1. HfPtPdAg (I-4m2): DFT-r2SCAN lowest zone-center optical phonon frequency (negative if imaginary) 111.2 cm⁻¹
2. Lu3Ni2Au (P4/mmm): MACE-MPA-0 (machine-learned potential) compression modulus 86 GPa
3. hcp Au (P63/mmc): vdW-DF-C09 cell volume per atom 17.4 Å³ per atom; vs measured: volume 17.77 Å³/atom (diffraction)
4. BaSbO3 (#12), on the lattice of BaBiO3: PBEsol+D3 calculated E_g 0.79 eV; vs measured: unstrained BaSbO3 (breathing-distorted cubic perovskite, Fm-3m): smallest direct gap 2.54 eV (powder, 300 K, diffuse reflectance spectroscopy)
5. Nb2VAu (P4/mmm): DFT-HSE06 density of states within about 0.2 eV of the Fermi energy 0.697 states/eV per atom, Fermi-surface average of v_F 4.636 10⁵ m/s
6. AlCu2Pt (#123): DFT (LDA) density of states within about 0.2 eV of the Fermi energy 0.386 states/eV per atom, Fermi-surface average of v_F 6.467 10⁵ m/s, modulus of rigidity (Hill average) 70.50 GPa, Young's modulus (Voigt–Reuss–Hill average) 189.7 GPa, second-order elastic constant C11 264.8 GPa, second-order elastic constant C12 191.7 GPa
7. Al2Mo3Nb3 (#155): PBEsol+DMFT maximum PM-phase persistent d-shell moment 0.121 μB, largest instantaneous d-shell magnetic moment 1.769 μB, quasiparticle mass enhancement factor m*/m_b 1.119
8. PbZnAg2S4 (#82), -1% biaxial strain in the (001) plane: PET-OMat-S (machine-learned potential) (remark: without LO-TO splitting) ω_max(Γ) 278 cm⁻¹
9. Sn2GaPtBa (#107): HISS density of states within about 0.2 eV of the Fermi energy 0.285 states/eV per atom
10. NbTa2SiC4 (#156): DFT-PBEsol (remark: without LO-TO splitting) ω_max(Γ) 717 cm⁻¹
11. AlGa2YN4 (#82): DFT (LDA) harmonic average of the effective mass of holes over crystal directions 1.724 m_0
12. Zn4Hg2Se3Te3 (#156): DFT-HSE06 calculated E_g (direct) 0.255 eV
13. Ru3Cr (#221): DFT-HSE06 density of states within about 0.4 eV of the Fermi energy 0.812 states/eV per atom, highest Γ-point phonon frequency of the simulation cell 253.3 cm⁻¹
14. TlKI2 (#160), +4.5% uniaxial strain along [11-20]: WC (remark: without LO-TO splitting) ω_max(Γ) 111 cm⁻¹
15. Sn2Si3C4Ge (P3m1), -0.5% uniaxial strain along [11-20]: PET-MAD-S 1.6 (machine-learned potential) cell volume per atom 14.4 Å³ per atom
16. SrGa2O4 (P21/m): AM05 cell volume per atom 12.4 Å³ per atom; vs measured: SrGa2O4 (P21/c): volume 14.42 Å³/atom (diffraction)